compound  symmetry  case  functional  result  measured
ordered Hf<sub>0.5</sub>Zr<sub>0.5</sub>Cl<sub>4</sub>  P2  P = 4 GPa  PBE+D3(BJ)  lattice parameter a 5.955 Å; unit-cell parameter b 6.881 Å; c-axis length 5.936 Å; density 4.000 g/cm³; ⟨d<sub>NN</sub>⟩ 2.369 Å; shortest center-to-vertex distance in the Zr coordination polyhedron 2.303 Å  -
Na5PF2  P4/mmm  at 6 GPa  r2SCAN+D3(BJ)  lattice parameter a 4.326 Å; c-axis length 6.879 Å; density 2.373 g/cm³; ⟨d<sub>NN</sub>⟩ 2.262 Å; shortest center-to-vertex distance in the Na coordination polyhedron 2.169 Å; d<sub>max</sub> from Na to its first coordination shell 2.194 Å  -
SiO<sub>2</sub>  Ima2  -  PBEsol  lattice parameter a 9.865 Å; unit-cell parameter b 8.612 Å; c-axis length 5.141 Å; density 1.827 g/cm³; ⟨d<sub>NN</sub>⟩ 1.616 Å; shortest center-to-vertex distance in the O coordination polyhedron 1.609 Å  SiO2 (hexagonal): density 2650 kg/m³, or 2.65 g/cm³ (298 K)
PbHgO<sub>2</sub>  Pmma  -  PBE  lattice parameter a 4.879 Å; unit-cell parameter b 5.021 Å; density 10.74 g/cm³; ⟨d<sub>NN</sub>⟩ 2.364 Å  -
YSc<sub>2</sub>In<sub>2</sub>N<sub>5</sub>  Cm  -1% equibiaxial strain in (001)  PBE  lattice parameter a 10.83 Å; unit-cell parameter b 3.280 Å; c-axis length 8.081 Å; density 6.283 g/cm³; ⟨d<sub>NN</sub>⟩ 2.284 Å; shortest center-to-vertex distance in the N coordination polyhedron 2.254 Å  -
wurtzite GaP  P63mc  +1% uniaxial strain along [1-100]  PBEsol  lattice parameter a 3.857 Å; c-axis length 6.307 Å; density 4.144 g/cm³; ⟨d<sub>NN</sub>⟩ 2.354 Å; shortest center-to-vertex distance in the Ga coordination polyhedron 2.354 Å; d<sub>max</sub> from Ga to its first coordination shell 2.362 Å  GaP (P63mc): a = 3.842, c = 6.335 Å (nanostructure, synchrotron X-ray diffraction); unstrained GaP (cubic -43m, F-43m): density 4130 kg/m³
delafossite CuAlO2  R-3m  -  PBE  lattice parameter a 2.882 Å; c-axis length 17.09 Å; density 4.964 g/cm³; ⟨d<sub>NN</sub>⟩ 1.891 Å  a = 2.858, c = 16.958 Å (delafossite), density 5.06 g/cm³ (delafossite)
Rb2GeClI5  I4mm  at 2 GPa  PBE  lattice parameter a 7.863 Å; c-axis length 10.62 Å; density 4.619 g/cm³; ⟨d<sub>NN</sub>⟩ 2.902 Å; mean radius of the first coordination shell around the germanium site 2.337 Å  -
Li<sub>5</sub>HfP<sub>3</sub>  C2/c  -  PBE  lattice parameter a 13.31 Å; unit-cell parameter b 6.021 Å; c-axis length 8.438 Å; density 3.174 g/cm³; ⟨d<sub>NN</sub>⟩ 2.535 Å; conventional unit-cell parameter β 108.6 °  -
HfZrSn2Se8  -  sheet, -1.2% uniaxial strain in its plane, at right angles to a shortest lattice vector  PBEsol  lattice parameter a 7.494 Å; unit-cell parameter b 13.10 Å; ⟨d<sub>NN</sub>⟩ 2.675 Å; geometric thickness (center to center of the outermost atoms) 3.191 Å; shortest center-to-vertex distance in the Se coordination polyhedron 2.659 Å; d<sub>max</sub> from Se to its first coordination shell 2.754 Å  -
HfPtSiP  P4/nmm  -  PBEsol  lattice parameter a 3.695 Å; c-axis length 9.166 Å; density 11.48 g/cm³; ⟨d<sub>NN</sub>⟩ 2.609 Å  -
K<sub>6</sub>Ni<sub>2</sub>O<sub>5</sub>  C2/m  -  PBE+U  lattice parameter a 6.751 Å; unit-cell parameter b 11.63 Å; c-axis length 6.628 Å; conventional unit-cell parameter β 90.80 °  -
ZrPdSi2  Pmn21  +2% uniaxial strain along [001]  PBEsol  lattice parameter a 3.983 Å; unit-cell parameter b 5.805 Å; c-axis length 5.378 Å; density 6.780 g/cm³; ⟨d<sub>NN</sub>⟩ 2.553 Å; shortest center-to-vertex distance in the Si coordination polyhedron 2.482 Å  -
Be<sub>7</sub>Dy<sub>3</sub>Mn<sub>2</sub>  R-3m  -  PBE  lattice parameter a 5.128 Å; c-axis length 22.14 Å  -
ZnSiO3  C2/m  -0.75% uniaxial strain along [010]  PBEsol  lattice parameter a 12.23 Å; unit-cell parameter b 2.797 Å; c-axis length 5.720 Å; density 4.980 g/cm³; ⟨d<sub>NN</sub>⟩ 1.765 Å; shortest center-to-vertex distance in the Zn coordination polyhedron 1.897 Å  unstrained ZnSiO3 (amorphous): density 3.86 g/cm³ (glass)
LiCuAg6O4  C2  -2% biaxial strain in the (010) plane  PBE  lattice parameter a 8.376 Å; c-axis length 5.728 Å  -